First-principles data

1. AlY₂LaO (P4/mmm): r²SCAN plasma frequency ω_p 3.95 eV, rms electron group velocity at E_F 4.79 ×10⁵ m/s, ρ·λ 15.2 ×10⁻¹⁶ Ω m²
2. MnGeTeO₆ (P3̄1c): r2SCAN+U abs(m_spin) on Mn (SOC) 4.35 μB
3. SrBe6ON4 (C2/c): r²SCAN n-type DOS effective mass 0.98 m_e, effective density of states in the conduction band at 300 K 2.4e+19 per cm³, energy separation to the next conduction band 0.00 eV, hole effective mass m_h* 1.2 m_e, density of states effective mass of holes 2.7 m_e, effective valence band density of states (300 K) 1.1e+20 per cm³
4. saltonseaite (MnNaK₃Cl₆): r2SCAN+U+rVV10 Na quadrupolar coupling magnitude 1.33 MHz, highest Na NQR frequency 0.666 MHz, V_zz at the Mn nucleus -0.47 ×10²¹ V/m², Mn quadrupolar asymmetry parameter η_Q 0.00, Mn quadrupolar coupling magnitude 3.72 MHz, highest Mn NQR frequency 1.12 MHz
5. Zn₂Pd₆As (P4₂/mnm): r²SCAN interband ε_2 at 3 eV 11, interband ε_2 at 5 eV 6.0
6. Ag₂SiF₇ (C2/c): r2SCAN+rVV10 highest spin moment in any atom-centred sphere 0.26 μB, E(best non-AM order) − E(best AM order) -1.5 meV per magnetic atom
7. URb₂OCl₅ (I4mm): r2SCAN+U V_zz at the Rb nucleus 0.60 ×10²¹ V/m², Rb quadrupolar asymmetry parameter η_Q 0.25, Rb quadrupolar coupling magnitude 1.92 MHz, highest Rb NQR frequency 0.971 MHz, V_zz at the O nucleus -0.035 ×10²¹ V/m², O quadrupolar asymmetry parameter η_Q 0.00
8. Yb₃O₄Br (Cmcm): r2SCAN shifted to the HSE06 gap refractive index n along [100] at λ = 589 nm 1.89, b-axis refractive index at 589 nm 1.86, refractive index at 589 nm for light polarized along c 1.91
9. C18H10F4 (P-1): r2SCAN+rVV10 V/N 9.7 Å³/atom; vs lab value: volume 10.46 Å³/atom (296 K, diffraction)
10. RuFeSrO₆ (P312): r2SCAN+U m_e* 7.00 m_e
11. Fe₄Ca₃Si₄ (I4̄3m): r²SCAN Curie–Weiss θ 357 K
12. Al₂Sr₂Br (R3̄m): r2SCAN+rVV10 E_form -0.95 eV/atom
13. Ca4InGe3 (Pmm2): r²SCAN ⟨q_Bader⟩(Ca) 1.36 e, ⟨q_Bader⟩(In) -1.14 e, ⟨q_Bader⟩(Ge) -1.43 e
14. CaCuSiO4·H2O (P21/c): r2SCAN+U E_form -2.18 eV/atom
15. Pd₄IrMg₅ (P4/mmm): r²SCAN CIELAB lightness 82, CIELAB red-green coordinate a* 2, CIELAB b* 5, CIE 1976 a,b chroma 5
16. ZrPuN₂Te (P2₁/m): r²SCAN density of states at the Fermi energy 0.098 per eV per atom
17. YAlSe3 (Ama2): r2SCAN + SOC energy separation of the spin-split valence bands 0.00 meV, coefficient α of the SOC-induced valence-band spin splitting 0.05 eV Å, conduction-band spin splitting 0.00 meV, CB spin-splitting coefficient α 0.07 eV Å
18. Au₂MgF₁₂ (P4̄m2): r2SCAN + SOC energy separation of the spin-split valence bands 0.00 meV, conduction-band spin splitting 0.00 meV
19. UInBr₆ (C2/m): HSE calculated band-gap energy 1.49 eV
20. stannite-type HgCu₂SiTe₄: HSE calculated direct gap E_g^dir 0.88 eV, bandgap calculated with spin–orbit coupling (SOC) 0.62 eV, calculated smallest same-k valence-to-conduction gap with SOC 0.66 eV
21. Cr₂Ni₃O₈ (C222₁): r2SCAN+U magnetization M 0.00 μB per atom
22. Al₄BaSe₇ (Pmn2₁): r2SCAN+rVV10 shifted to the HSE06 gap direct absorption onset at α = 1 μm⁻¹ 3.72 eV, calculated absorption onset relative to the band gap 0.44 eV, direct absorption onset at α = 10 μm⁻¹ 4.11 eV, absorption coefficient at 589 nm from direct transitions 0.00 per μm, maximum theoretical PV efficiency for a 0.5-micrometer-thick absorber (direct absorption only) 0.5 %
23. Sc₃CO₂ (Immm): r²SCAN plasma frequency ω_p 4.78 eV, rms electron group velocity at E_F 6.76 ×10⁵ m/s, ρ·λ 14.9 ×10⁻¹⁶ Ω m², lowest Drude plasma frequency 4.40 eV, ω_p,max 5.20 eV, ρλ along the most favorable axis 13.1 ×10⁻¹⁶ Ω m²
24. LaNi3In6 (Pmmn): r²SCAN (ρλ)_max (worst transport axis) 36.8 ×10⁻¹⁶ Ω m²
25. WHf₂Si₂ (P4/mbm): r²SCAN optical absorption per unit volume of a small spherical particle in water between 400 and 700 nm 12 μm²/μm³, optical absorption per unit volume of a small spherical particle in water between 700 and 1350 nm 4.3 μm²/μm³
26. La₄SiSbTe₂ (P2/m): r2SCAN+rVV10 V/N 33.4 Å³/atom
27. Sc₃Li₄SbS₈ (R3̄m): r²SCAN m_e* 0.84 m_e
28. In₅CoGd (P4/mmm): r²SCAN V/N 22.2 Å³/atom
29. Pu₂LiCsF₈ (P2/m): r²SCAN n-type DOS effective mass 18 m_e, effective density of states in the conduction band at 300 K 1.9e+21 per cm³, separation between the lowest conduction band and the next one of the same spin 0.00 eV, energy of the opposite-spin conduction band minimum above the CBM 1.56 eV, hole effective mass m_h* 24 m_e, density of states effective mass of holes 13 m_e
30. ScRuSn (Cmcm): r²SCAN V/N 19.2 Å³/atom
31. SnMn₂F₈ (C2/m): r2SCAN+U stiffness matrix element C11 154 GPa, stiffness matrix element C12 26.7 GPa, stiffness matrix element C13 56.7 GPa, stiffness matrix element C22 151 GPa, stiffness matrix element C23 46.5 GPa, stiffness matrix element C33 95.0 GPa
32. Zn₃Ag₂Cu (C2/m): r²SCAN 3d orbital population per Cu atom (occupied states) 9.8, copper 3d band centre (filled states only, Fermi level at zero) -3.14 eV, 4d orbital population per Ag atom (occupied states) 9.9, silver 4d band centre (filled states only, Fermi level at zero) -5.40 eV, 3d orbital population per Zn atom (occupied states) 10, zinc 3d band centre (filled states only, Fermi level at zero) -7.81 eV